{"compound": "monoclinic W10O29", "space_group": "#10", "expt.": "a = 12.08, b = 3.782, c = 23.62 Å (polycrystal, powder X-ray diffraction, on the paper's own axes)", "method": "MS2", "lattice constant a [Å]": 12.137, "lattice constant b [Å]": 3.774, "lattice constant c [Å]": 23.603, "cell angle β [degrees]": 94.91}
{"compound": "TbPO4", "space_group": "I41/amd", "method": "HSE06", "bulk modulus [GPa]": 146}
{"compound": "xenotime HoPO4", "expt.": "a = 6.882, c = 6.025 Å (tetragonal)", "method": "r²SCAN", "lattice constant a [Å]": 6.862, "lattice constant c [Å]": 5.993}
{"compound": "Dy2O3", "space_group": "Ia-3", "expt.": "a = 10.667 Å (cubic C-type (bixbyite))", "method": "revPBE", "lattice constant a [Å]": 10.738}
{"compound": "Ruddlesden-Popper TiSr2O4", "expt.": "electronic permittivity = 4.5 (powder, infrared reflectivity fit)", "method": "r2SCAN+D3", "electronic permittivity": 4.55}
{"compound": "monoclinic Cr2K3P3S12", "space_group": "#14", "method": "r2SCAN+rVV10", "cohesive energy [eV per atom]": 3.78}
{"compound": "rhombohedral AgAsSe2", "space_group": "#166", "expt.": "AgAsSe2 (phase not stated): formation enthalpy = -54.4 kJ/mol (298 K, EMF)", "method": "vdW-DF2", "energy of formation [eV/atom]": -0.06}
{"compound": "zinc-blende ZnS", "space_group": "F-43m", "expt.": "zone-centre TO phonon = 274 cm⁻¹ (zincblende, 298 K, Raman scattering)", "method": "B3LYP", "TO phonon at Γ [cm⁻¹]": 255}
{"compound": "B3 AlP", "expt.": "zone-centre TO phonon = 13.2 THz, or 440.3 cm⁻¹", "method": "LDA", "remark": "without LO-TO splitting", "top optical phonon [cm-1]": 440}
{"compound": "β-CdTeO3", "space_group": "#62", "system": "on the r2SCAN structure", "expt.": "CdTeO3 (phase not stated): band gap = 3.9 eV (direct)", "method": "HISS", "calculated band gap [eV]": 4.43}
{"compound": "rock-salt DyAs", "method": "r²SCAN", "remark": "4f levels left out", "calculated band gap [eV]": 0.00}
{"compound": "tetragonal TiLi2GeO5", "space_group": "#129", "method": "r²SCAN", "electronic permittivity": 3.49}
{"compound": "triclinic V4O7", "space_group": "#2", "system": "on the r2SCAN+U structure", "expt.": "band gap = 0.15 eV", "method": "CAM-B3LYP", "calculated band gap [eV]": 4.94}
{"compound": "zinc-blende SiC", "expt.": "static permittivity = 9.7 (3C, 300 K)", "method": "LDA", "static permittivity": 10.3}
{"compound": "yellow-phase CsSnI3", "space_group": "Pnma", "system": "on the r2SCAN+rVV10 structure", "method": "CAM-B3LYP", "calculated band gap [eV]": 5.20}
{"compound": "B1 KH", "expt.": "volume = 23.15 Å³/atom (diffraction)", "method": "r²SCAN", "volume [Å³/atom]": 22.6}
{"compound": "tetragonal ZnF2", "method": "r2SCAN, harmonic", "highest phonon at Γ with LO-TO splitting [cm⁻¹]": 521}
{"compound": "monoclinic WNiO4", "space_group": "#13", "expt.": "WNiO4 (P2/c): smallest direct gap = 3.0 eV (nanostructure, UV-Vis-NIR absorbance)", "method": "rVV10", "calculated least direct gap [eV]": 1.34}
{"compound": "orthorhombic Cu3SbSe3", "space_group": "#62", "system": "on the r2SCAN structure", "method": "r2SCAN0", "calculated least direct gap [eV]": 2.34}
{"compound": "monoclinic Al4CaO7", "space_group": "#15", "expt.": "formation enthalpy = -4004 kJ/mol (298 K)", "method": "PBE+D3", "energy of formation [eV/atom]": -3.07}
{"compound": "trigonal CaI2", "space_group": "#164", "expt.": "formation enthalpy = -533.5 kJ/mol, or -1.843 eV/atom (single crystal, 298 K)", "method": "r2SCAN-L", "energy of formation [eV/atom]": -1.78}
{"compound": "spinel Sc2ZnS4", "system": "on the r2SCAN structure", "expt.": "band gap = 2.07 eV (powder, diffuse reflectance)", "method": "G0W0@PBE", "calculated band gap [eV]": 1.89}
{"compound": "AlB2-type HfB2", "expt.": "bulk modulus = 282 GPa (powder, radial X-ray diffraction under pressure)", "method": "optB88-vdW", "bulk modulus [GPa]": 252}
{"compound": "monoclinic GdNO5H2", "space_group": "#4", "system": "on the r2SCAN+rVV10 structure", "method": "TASK", "calculated least direct gap [eV]": 4.56}